| formula | space group | case | method | remark | result | lab value |
|---|---|---|---|---|---|---|
| gamma-silicon nitride | - | applied [001]–[110] shear of +3.6% | GFN1-xTB (tight binding) | - | calculated smallest direct gap 4.053 eV | unstrained Si3N4 (cubic spinel, Fd-3m): band gap = 4.8 eV (powder, soft X-ray absorption and emission spectroscopy) |
| tetragonal RuIn₃ | #136 | - | DFT (PBE) | - | volume 23.1 Å³ per atom | - |
| tetragonal Sr₂VNbO₆ | #123 | - | PET-OMat-S (machine-learned potential) | - | volume 13.1 Å³ per atom | - |
| orthorhombic InAlAsSb | #25 | biaxially strained by -0.75% in the (100) plane | DFT (PBE) | - | lowest optical phonon at the zone centre (negative if imaginary) 55.32 cm⁻¹ | - |
| SiBr3 | C2/m | +1.12% shear strain between [100] and [010] | CHGNet 0.3.0+D3(BJ) (machine-learned potential) | - | energy relative to the unstrained cell 0.026 meV/atom; shear stress 0.043 GPa | - |
| monoclinic Mg₈Se₂Te₃S₃ | #6 | - | MACE-MPA-0 (machine-learned potential) | - | shear modulus (Hill average) 16.82 GPa; Young's modulus (Hill average) 44.94 GPa; Poisson's ratio (Hill average) 0.336; longitudinal speed of sound in a polycrystal 4.717 km/s; transverse speed of sound in a polycrystal 2.345 km/s; elastic Debye temperature 257.4 K | - |
| cubic CuCr₄AlS₈ | #216 | - | DFT (PBE) | - | magnetic moment 0.86 μB per atom | - |
| rhombohedral Ga₃Al₂P₃As₂ | #160 | - | DFT-LDA | - | volume 20.8 Å³ per atom | - |
| rhombohedral Al₂NP | #160 | uniaxial [11̄00] strain of +0.5% | DFT (PBEsol) | without LO-TO splitting | highest zone-center phonon 640 cm⁻¹ | - |
| tetragonal ZnGeO₂ | #99 | - | DFT-LDA | - | electron effective mass 1.05 electron masses | - |
| hexagonal Hg₃AsSe₄I | #186 | pressurized to 4.5 GPa | PET-MAD-S 1.6+D3(BJ) (machine-learned potential) | - | volume 25.4 Å³ per atom | - |
| rhombohedral CdPbSSe | #160 | - | SevenNet-0 (machine-learned potential) | - | bulk modulus 57 GPa | - |
| delafossite CuInO2 | R-3m | +1% biaxial strain in the (10-10) plane | PBE+D3(BJ) | doubtful: the gap is so narrow that the bands may be inverted | hole mass (harmonic mean over directions) 2.384 m_e | - |
| hexagonal GaSe (gallium selenide) | #194 | starting prototype: wurtzite | PBE+D3(BJ) | - | volume 24.5 Å³ per atom | GaSe (P-6m2): volume = 24.14 Å³/atom (diffraction) |
| bracewellite (HCrO₂) | - | - | DFT (PBE) | - | largest spin moment on one atom 2.303 μB | - |
| trigonal Ga₈Se₇S | #156 | pressurized to 1 GPa | PET-OMAD-S+D3(BJ) (machine-learned potential) | - | volume 22.0 Å³ per atom | - |